[r²SCAN] LiMnZrS4 (space group Imma): largest atomic spin magnetic moment = 3.885 μB
[HSE] Pt2Sn3 (space group P21/m), (010) in-plane biaxial strain of +3%: calculated band gap = 0.00 eV
[HSE] AgBC4N4 (space group P-43m): calculated direct gap E_g,dir = 6.165 eV, median optical excitation energy = 10.47 eV
[PET-OMat-S (machine-learned potential)] scrutinyite (lead dioxide): atomic volume = 14.4 Å^3/atom [expt.: volume = 13.49 Å³/atom (diffraction)]
[GGA-PBEsol] TiWAlC (space group P-6m2): atomic volume = 13.2 Å^3/atom
[WC] Pb6S2SeTe3 (space group C2/m), +1.5% (001) biaxial strain, out-of-plane dimension fixed: strain-induced change in total energy = 4.557 meV atom⁻¹, mean biaxial stress (tension positive) = 1.620 GPa
[GGA-PBEsol] NaAg3HfTe4 (space group P-43m), uniaxially strained by +2.4% along [001], zero transverse strain: reciprocal of the direction-averaged inverse hole effective mass = 0.477 m0, strain-induced change in total energy = 2.255 meV atom⁻¹, σ (uniaxial, tension positive) = 1.071 GPa
[r²SCAN] ZnAl4As4S (space group R3m): elastic-constant Debye temperature T_D = 396.4 K
[DD-RSH-CAM] lead orthogermanate (space group I4/mmm): lowest photon energy hν with α ≥ 10 μm⁻¹ = 3.845 eV, R at 589 nm = 17.88 %, index of refraction at 589 nm = 2.465, k (589 nm) = 0.000, index of refraction at 193 nm = 2.544, k (193 nm) = 1.185
[LDA] Ga5AlN4As2 (space group Cm): atomic volume = 14.1 Å^3/atom
[r²SCAN] GaAl5As4Sb2 (space group P3m1), under +1.8% shear between [0001] and [1-100]: strain-induced change in total energy = 0.796 meV atom⁻¹, shear stress τ = 0.565 GPa
[BLYP] Co5CuAg6 (space group Cmmm): density of states within about 0.4 eV of the Fermi energy = 1.081 states/eV per atom, spin polarization P close to the Fermi level = -74.60 %, largest atomic spin magnetic moment = 1.765 μB